DFT results

Formula  Symmetry  Case  Theory  Remark  Result  experiment
Ti4TaNb2Al9  Pmmm  +3% biaxial strain in the (010) plane  LDA  -  density of states within about 0.4 eV of the Fermi energy 0.652 states/eV per atom; ΔE vs. the undeformed cell 23.29 meV per atom; average in-plane stress (tensile positive) 7.805 GPa  -
ordered InP$_{0.5}$Sb$_{0.5}$  R3m  under 4 GPa pressure  GGA-PBEsol  -  mean atomic volume 27.7 Å³/atom  -
Ba2SrTi3O9  P4mm  -  GGA-PBE  -  lattice parameter a 3.976 Å; c-axis length 12.44 Å; density 5.489 g/cc; mean nearest-neighbour distance 2.084 Å; smallest first-neighbour distance of strontium 2.690 Å; first-shell Sr bond distance (max.) 2.921 Å  -
Ge$_2$SiSn$_3$  Imm2  biaxial ε$_∥$ = -1%, (001) plane  GGA-PBEsol  -  lattice parameter a 4.224 Å; b 4.249 Å; c-axis length 18.47 Å; density 5.303 g/cc; mean nearest-neighbour distance 2.577 Å; smallest first-neighbour distance of silicon 2.483 Å  -
ordered ZnS$_{0.2}$Se$_{0.6}$Te$_{0.2}$  Imm2  -  LDA  doubtful: it includes the strain energy of another functional's geometry  E$_{form}$ -0.62 eV per atom  -
rhombohedral perovskite AlBiO$_3$  -  biaxial ε$_∥$ = -1%, (0001) plane  CHGNet 0.3.0+D3(BJ) (machine-learned potential)  -  ΔE vs. the undeformed cell 1.697 meV per atom; average in-plane stress (tensile positive) -2.033 GPa  -
Ta3VO10  Pm  +1.6% biaxial strain in the (001) plane, other dimensions held  r²SCAN  doubtful  average electron effective mass 2.95 m₀  -
ordered Sc$_{0.75}$Al$_{0.25}$N  C2/m  (001) biaxial strain, ε$_∥$ = -2.4%, ε$_⊥$ = 0  LDA  -  ΔE vs. the undeformed cell 22.65 meV per atom; average in-plane stress (tensile positive) -15.70 GPa  -
Al$_6$CuNi  P$\bar{6}$m2  under 12 GPa pressure  LDA  -  mean atomic volume 13.2 Å³/atom  -
GaN$_4$Sc$_2$Y  R3m  -  HSE06+D3(BJ)  -  theoretical minimum direct energy gap 2.605 eV  -
ZnPd5Br2  -  sheet  GGA-PBEsol  -  density of states within about 0.2 eV of the Fermi energy 0.817 states/eV per atom  -
BrCo$_2$P  P$\bar{6}$m2  -  GGA-PBE  -  theoretical energy band gap 0.00 eV  -
wurtzite GaSb  P6$_3$mc  -  LDA  -  mean atomic volume 27.6 Å³/atom  -
NbTi2MoN4  P4/mmm  -  GGA-PBEsol  -  density 7.242 g/cc; mean nearest-neighbour distance 2.113 Å; lattice parameter a 3.026 Å; c-axis length 8.531 Å; average nearest-neighbor distance at the 6-coordinate Nb site 2.139 Å  -
CrF$_7$Tl$_2$Zn  Ima2  -  r²SCAN  -  largest single-site spin moment (m$_{max}$) 2.870 μB  -
CaGeMg  F$\bar{4}$3m  -  SevenNet-0 (machine-learned potential)  -  mean atomic volume 26.2 Å³/atom  -
ordered HgSe$_{0.5}$Te$_{0.5}$  R3m  -  CHGNet 0.3.0 (machine-learned potential)  -  mean atomic volume 33.6 Å³/atom  -
ordered InP$_{0.5}$As$_{0.5}$  R3m  -  SevenNet-0 (machine-learned potential)  -  VRH shear modulus G 22.24 GPa; isotropic Young's modulus in the Voigt–Reuss–Hill (VRH) scheme 58.06 GPa; single-crystal elastic constant C11 83.53 GPa; single-crystal elastic constant C12 35.89 GPa; single-crystal elastic constant C13 32.14 GPa; single-crystal elastic constant C33 80.10 GPa  -
W2S3Se  -  sheet, +4% uniaxial strain along a shortest lattice vector  vdW-DF-cx  -  theoretical minimum direct energy gap 1.643 eV  -
Ta2Nb2CN3  P4/mmm  at 8 GPa  LAK  -  theoretical energy band gap 0.00 eV  -
NiSi2  Fm-3m  -  SevenNet-l3i5 (machine-learned potential)  without LO-TO splitting  top zone-centre optical mode 274 cm^-1  -
Au  Im$\bar{3}$m  -  r²SCAN  -  mean atomic volume 17.7 Å³/atom  Au (Fm-3m): volume = 16.96 Å³/atom (diffraction)
ordered Ge$_{0.125}$Si$_{0.875}$  Cmm2  under 1.5 GPa pressure  GGA-PBE  -  first-shell Si bond distance (max.) 2.439 Å; change in cell volume -1.839 %  -
CrNbO$_4$  Cmmm  -  MACE-MPA-0 (machine-learned potential)  -  B$_0$ 210 GPa  CrNbO4 (alloy, P42/mnm): bulk modulus = 180 GPa
ilmenite-type AgO$_3$Sb  -  -  GGA-PBEsol  -  mean atomic volume 13.6 Å³/atom  AgO3Sb (Fd-3m): volume = 13.44 Å³/atom (298 K, diffraction)
CaLi$_2$Si  P4/mmm  ordered P4/mmm structure with 67% unlike-atom pairs  MACE-MPA-0 (machine-learned potential)  -  mean atomic volume 21.0 Å³/atom  -
Na2LiF3  P-3m1  +2% biaxial strain in the (0001) plane  GGA-PBE  doubtful  lowest zone-centre optic mode frequency (negative when imaginary) 70.68 cm^-1  -
monoclinic CoSb$_2$  -  +2.4% [100] uniaxial strain  SevenNet-0 (machine-learned potential)  -  mean atomic volume 20.6 Å³/atom  -
RuCoNi  P21/m  -  GGA-PBEsol  -  lattice parameter a 4.346 Å; b 2.556 Å; c-axis length 6.172 Å; density 10.60 g/cc; mean nearest-neighbour distance 2.482 Å; conventional unit-cell parameter β 90.24 °  -
TaWCo6  P-6m2  -3% uniaxial strain along [0001]  EAM (force field)  -  mean atomic volume 12.0 Å³/atom  -
α-cristobalite GeO$_2$  -  -  CHGNet 0.3.0 (machine-learned potential)  -  single-crystal elastic constant C44 32.82 GPa; ν$_H$ 0.111; longitudinal sound speed in the polycrystalline material 3.506 km s⁻¹; v$_t$ (polycrystal) 2.318 km s⁻¹; Debye temperature from elastic constants 305.0 K  GeO2 (amorphous): Poisson's ratio = 0.214 (glass), longitudinal speed of sound = 3.61 km/s (290 K), Debye temperature = 307 K (from elastic constants, sound velocities); GeO2 (rutile, P42/mnm): transverse speed of sound = 4.85 km/s (polycrystal)
ordered PbHf$_{0.5}$Ti$_{0.5}$O$_3$  P4/mmm  -  WC  -  E$_{form}$ -2.54 eV per atom  -